formula & space group & case & method & remark & result & experimental value \\
\hline
Au3Fe & C2/m & - & MACE-MPA-0 (machine-learned potential) & without LO-TO splitting & highest zone-center phonon frequency 172 cm-1 & - \\
ZnTiIr2 & Fm-3m & -2.4% biaxial strain in the (111) plane, other dimensions held & GGA-PBE & without LO-TO splitting & highest zone-center phonon frequency 269 cm-1 & - \\
Pb$_{3}$Ge$_{7}$C$_{2}$ & Cm & - & GGA-PBEsol & - & volume 22.8 Å³/atom & - \\
CaFe$_{2}$TiO$_{6}$ & R3 & - & MACE-MPA-0 (machine-learned potential) & without LO-TO splitting & highest zone-center phonon frequency 603 cm-1 & - \\
TiGe$_{3}$O$_{8}$ & C2/m & -1% biaxial strain in the (010) plane & r2SCAN meta-GGA & - & longest distance from O to its first shell of neighbours 1.952 Å; strain normal to the (010) plane 0.673 % & - \\
HfSn3Se8 & P-3m1 & -3.6% biaxial strain in the (0001) plane, other dimensions held & GGA-PBE & doubtful: the gap is so narrow that the bands may be crossed or inverted & calculated band gap 0.14 eV & - \\
Mg$_{3}$CdS$_{4}$ & P$\bar{4}$3m & -4.5% biaxial strain in the (111) plane, other dimensions held & PBE0@PBE & - & calculated smallest direct gap 4.709 eV & - \\
La2NiSnO6 & Fm-3m & at 10 GPa & GGA-PBE & - & volume 12.3 Å³/atom & - \\
ZnGeP$_{2}$ & Pna2$_{1}$ & - & GGA-PBE & - & volume 20.6 Å³/atom & ZnGeP2 (I-42d): volume 20.05 Å³/atom (diffraction) \\
Hf$_{4}$Zr$_{3}$Mn & Pmm2 & +3.38% shear strain between [001] and [010] & GGA-PBE & - & net magnetic moment 0.43 μB/atom & - \\
YGa2Al3N6 & P3m1 & +3% biaxial strain in the (11-20) plane, other dimensions held & GGA-PBE & - & hole mass (harmonic mean over directions) 0.508 m_e; energy relative to the unstrained cell 25.00 meV/atom; mean in-plane stress, positive in tension 10.47 GPa & - \\
CuGaS$_{2}$ & P4/mmm & - & GGA-PBEsol & - & lattice constant a 3.530 Å; lattice constant c 4.910 Å; density 5.358 g/cm³; mean distance to the nearest neighbour 2.455 Å; shortest distance from Ga to its first shell of neighbours 2.455 Å; longest distance from Ga to its first shell of neighbours 2.496 Å & CuGaS2 (chalcopyrite, I-42d): density 4.35 g/cm³ \\
W$_{2}$MoSi$_{6}$ & C222 & -0.5% uniaxial strain along [001] & GGA-PBEsol & - & lowest optical phonon at the zone centre (negative if imaginary) 156.4 cm⁻¹ & - \\
wurtzite ZnS & P63mc & - & DFT-LDA & - & volume 18.6 Å³/atom & volume 19.81 Å³/atom (diffraction) \\
Sr$_{2}$MgReO$_{6}$ & Fm$\bar{3}$m & at 20 GPa & BLYP & - & calculated band gap 0.00 eV & - \\
HfTa$_{3}$C$_{4}$ & C2/m & - & PET-OMat-S (machine-learned potential) & - & volume 11.5 Å³/atom & - \\
AgGaSSe & - & nanosheet & GGA-PBEsol & doubtful & work function 4.84 eV & - \\
Ba2TiSnO6 & I4/mmm & on the lattice of Sr2TiSnO6 & DFT-LDA & - & static dielectric constant 21.1 & - \\
BaZrNi8Sn2 & Cmmm & - & GGA-PBEsol & doubtful: it includes the strain energy of another functional's geometry & formation energy -0.07 eV/atom & - \\
Sn3SiGe4 & P3m1 & +2% uniaxial strain along [0001] & PET-MAD-S 1.6 (machine-learned potential) & - & volume 27.3 Å³/atom & - \\
Ga$_{2}$TeSe & P6$_{3}$mc & - & r2SCAN+D3(BJ) & - & volume 27.4 Å³/atom & - \\
monoclinic InSe & C2/m & +2.25% uniaxial strain along [010] & PBE+D3(BJ) & - & energy relative to the unstrained cell 2.045 meV/atom; uniaxial stress, positive in tension 1.120 GPa & - \\
diamond cubic Si & Fd-3m & - & DFT-LDA & - & bulk modulus 97 GPa & bulk modulus 97.7 GPa (diamond, 0 K) \\
CuAu-ordered InGaSb$_{2}$ & P$\bar{4}$m2 & - & MACE-MPA-0 (machine-learned potential) & - & lowest optical phonon at the zone centre (negative if imaginary) 50.21 cm⁻¹ & - \\